DFT results

Within PBE+U, LaCdCr3O7 (space group Cmm2, no. 35) is found to have a V/N of 14.2 Å³/atom.
ZrNiGe2Si2 (space group F222, no. 22) was studied in MACE-MPA-0 (machine-learned potential), where its V/N equals 15.6 Å³/atom.
Within r2SCAN meta-GGA, CdZnSeTe (space group R3m, no. 160) is found to have a V/N of 28.7 Å³/atom.
Within rev-vdW-DF2, GeSnBr2I2 (space group R3m, no. 160) (-2.4% uniaxial deformation along [1-100]) is found to have a V/N of 34.4 Å³/atom.
Li16Ta2N8O (space group R-3, no. 148) was studied in DFT (PBEsol), where its V/N equals 9.5 Å³/atom.
cubic perovskite AgTaO3 ((001) biaxial strain, ε = -3%) was studied in DFT (PBEsol), where its V/N equals 11.8 Å³/atom. In the lab, unstrained AgTaO3 (R3c) shows a volume of 12.10 Å³/atom (diffraction).
CdFeSSe (space group Cm, no. 8) was studied in SevenNet-l3i5 (machine-learned potential) (remark: doubtful), where its V/N equals 24.7 Å³/atom.
Within WC, CaMg2Bi2 (space group P-3m1, no. 164) is found to have a V/N of 29.5 Å³/atom. Measurements on it find a volume of 29.57 Å³/atom (173 K, diffraction).